Calculated properties

Q: What does DFT-PBE give for CdSb (space group Fm-3m)?
A: The density of electronic states g(E) within roughly 0.2 eV on either side of the Fermi level is 0.567 states/eV per atom and the mean magnitude of the group velocity on the Fermi surface is 10.24 10⁵ m/s.

Q: What does HSE06@PBE give for gamma-P₃N₅ (at 2 GPa)?
A: The calculated smallest valence-to-conduction band gap at the same k-point is 4.749 eV.

Q: What does DFT-PBEsol give for ZnF2 (space group P3121)?
A: The frequency of the lowest Γ-point optical mode (negative values denote imaginary frequencies) is 76.78 cm⁻¹, the orientationally averaged electronic relative permittivity ε_r,∞ is 2.250, the orientationally averaged refractive index in the long-wavelength limit is 1.500 and the optical birefringence (extraordinary minus ordinary) is 0.010.
Experiment gives ZnF2 (rutile, P42/mnm) a refractive index of 1.497 (single crystal).

Q: What does DFT (LDA) give for a 2D slab of MoS₂ (under an in-plane biaxial strain of +1.2%)?
A: The directional harmonic mean hole mass ⟨1/m_h*⟩⁻¹ is 2.323 m0, the total energy per atom referenced to zero strain is 4.607 meV per atom and the average in-plane stress (tensile positive) is 2.118 N/m.

Q: What does r2SCAN+rVV10 give for tetragonal SrCaTi₂O₆ (space group P4/mmm)?
A: The calculated electronic band gap is 2.3 eV.

Task: estimate the DFT-PBEsol result for tetragonal HfSnO₄ (space group I4₁/amd).
Answer: ρ_calc 7.785 g/cm^3, mean distance to the closest neighbouring atom 1.967 Å, cell length a 6.734 Å, lattice parameter c 6.795 Å and average nearest-neighbor distance at the 4-coordinate Sn site 1.942 Å

Task: estimate the DFT-PBE result for cubic K₃CoF₆ (space group Fm3̄m) (+1.5% (001) biaxial strain).
Answer: magnetic moment 0.4 μ_B/atom

Q: What does CHGNet 0.3.0 (machine-learned potential) give for delta-WC?
A: The Voigt–Reuss–Hill shear modulus is 63.29 GPa, the Young's modulus E in the Hill approximation is 173.6 GPa, the elastic tensor component C11 is 308.2 GPa, the elastic tensor component C12 is 153.0 GPa, the elastic tensor component C13 is 159.3 GPa and the elastic tensor component C33 is 517.6 GPa.
When WC (P-6m2) is measured, the shear modulus is 270 GPa (ceramic, typical value), the Young's modulus is 700 GPa (hexagonal), the C11 is 720 GPa (single crystal, ultrasonic pulse-echo), the C12 is 254 GPa (single crystal, ultrasonic pulse-echo), the C13 is 267 GPa (single crystal) and the C33 is 972 GPa (single crystal).

Task: estimate the DFT (LDA) result for trigonal Zn₅HgS₆ (space group P3m1).
Answer: elastic Debye temperature θ_D 309.1 K

Task: estimate the DFT-r2SCAN result for CsCl-type RbI (space group Pm-3m).
Answer: average electron effective mass 0.30 m0
In experiments on RbI (Fm-3m), the electron mass is 0.72 m_e (polaron mass, low temperature, cyclotron resonance).

Q: What does WC give for cubic Fe₄N (space group Pm3̄m) (FM state)?
A: The density of electronic states g(E) within roughly 0.2 eV on either side of the Fermi level is 1.196 states/eV per atom, the near-E_F spin polarization is -35.45 % and the maximum spin magnetic moment on a single atom is 2.832 Bohr magnetons.
In the lab, Fe4N (Pm-3m) shows an ordered moment of 3 μB (for Fe, corner site, approximate).

Task: estimate the MACE-MPA-0 (machine-learned potential) result for orthorhombic InLi₃Se₂ (space group Cmme) (at 1.5 GPa).
Answer: cell volume per atom 24 Å³/atom

Task: estimate the DFT (LDA) result for hexagonal Pd₃Sn (space group P6̄m2) (-1.2% (0001) biaxial strain).
Answer: perpendicular strain ε_⊥ along the (0001) normal 1.272 %

Task: estimate the PET-OMat-S (machine-learned potential) result for hexagonal BaTiO₃ (space group P6₃/mmc).
Answer: cell volume per atom 14 Å³/atom
In experiments on it, the volume is 13.21 Å³/atom (296 K, diffraction).

Q: What does PBE+D3(BJ) give for monoclinic W₂V₂S₇Se (space group Pm)?
A: The cell volume per atom is 17 Å³/atom.

Task: estimate the PET-MAD-S 1.6 (machine-learned potential) result for AlSb.
Answer: Voigt–Reuss–Hill shear modulus 26.29 GPa, Young's modulus E in the Hill approximation 67.27 GPa, elastic tensor component C11 73.93 GPa, elastic tensor component C12 39.32 GPa, elastic tensor component C44 34.79 GPa and Poisson's ratio (Hill) 0.280
Measurements on AlSb (F-43m) find a shear modulus of 31.9 GPa, a Young's modulus of 79.4 GPa (zincblende, isotropic polycrystal average), a C11 of 87.65 GPa, a C12 of 44.27 GPa (single crystal, 300 K), a C44 of 40.76 GPa and a Poisson's ratio of 0.26 (polycrystal, 298 K).

Q: What does DFT-PBE give for PbSiGe2 (space group Pmm2) (+3% uniaxial strain along [100])?
A: The cell volume per atom is 28 Å³/atom.

Q: What does DFT (LDA) give for InGaSeTe (space group R3m)?
A: The bulk elastic modulus is 28 GPa.

Task: estimate the LDA+SOC result for CsCl-type RuAl (-2.4% uniaxial deformation along [001]).
Answer: density of electronic states g(E) within roughly 0.2 eV on either side of the Fermi level 0.779 states/eV per atom and mean magnitude of the group velocity on the Fermi surface 5.527 10⁵ m/s

Task: estimate the PET-MAD-S 1.6 (machine-learned potential) result for LaTiAl4 (space group P6/mmm) (+4.5% uniaxial strain along [11-20]).
Answer: cell volume per atom 21 Å³/atom

Task: estimate the WC result for YNiC2 (space group Amm2).
Answer: calculated electronic band gap 0.0 eV

Q: What does PET-MAD-S 1.6 (machine-learned potential) give for rhombohedral Sc₆InN₇ (space group R3̄m) (+1.5% (0001) biaxial strain)?
A: The total energy per atom referenced to zero strain is 7.306 meV per atom and the mean in-plane normal stress in the tension-positive convention is 6.634 GPa.

Task: estimate the MACE-MPA-0 (machine-learned potential) result for cubic Ba₇CaZr₈O₂₄ (space group Pm3̄m).
Answer: frequency of the lowest Γ-point optical mode (negative values denote imaginary frequencies) -107.2 cm⁻¹

Task: estimate the DFT-r2SCAN result for ZnGeAs2 (space group P-4m2).
Answer: elastic Debye temperature θ_D 327.6 K
As measured, ZnGeAs2 (I-42d) has a Debye temperature of 263 K (from elastic constants).

Q: What does DFT-PBEsol give for monoclinic HfCo₃Si₄ (space group Pm)?
A: The density of electronic states g(E) within roughly 0.4 eV on either side of the Fermi level is 0.477 states/eV per atom.

Q: What does SevenNet-0 (machine-learned potential) give for LaBi5Al2O12 (space group Cm) (remark: without LO-TO splitting)?
A: The highest phonon wavenumber at q = 0 (without LO–TO splitting) is 714 cm⁻¹.

Q: What does PET-OMat-S (machine-learned potential) give for In2AsSb (space group P-4m2)?
A: The Voigt–Reuss–Hill shear modulus is 21.00 GPa, the Young's modulus E in the Hill approximation is 54.33 GPa, the elastic tensor component C11 is 77.14 GPa, the elastic tensor component C12 is 21.05 GPa, the elastic tensor component C13 is 34.46 GPa and the elastic tensor component C33 is 60.87 GPa.

Task: estimate the PBE+U result for tetragonal Ag₂CoV₂O₇ (space group P4̄2₁m).
Answer: heat of formation -1.7 eV/atom

Task: estimate the optB88-vdW result for orthorhombic MoGa (space group Cmcm).
Answer: density of electronic states g(E) within roughly 0.2 eV on either side of the Fermi level 0.806 states/eV per atom and mean magnitude of the group velocity on the Fermi surface 3.731 10⁵ m/s

Task: estimate the DFT-PBE result for a sheet of WSSe (+2.4% biaxial strain in its plane) (remark: doubtful).
Answer: E_vac − E_VBM 5.5 eV

Task: estimate the DFT-PBEsol result for defect chalcopyrite CdIn₂Te₄.
Answer: cell volume per atom 34 Å³/atom
When it is measured, the volume is 34.10 Å³/atom (diffraction).

Q: What does r2SCAN+rVV10 give for V2S5 (space group P2/m) (at 3 GPa)?
A: The cell volume per atom is 20 Å³/atom.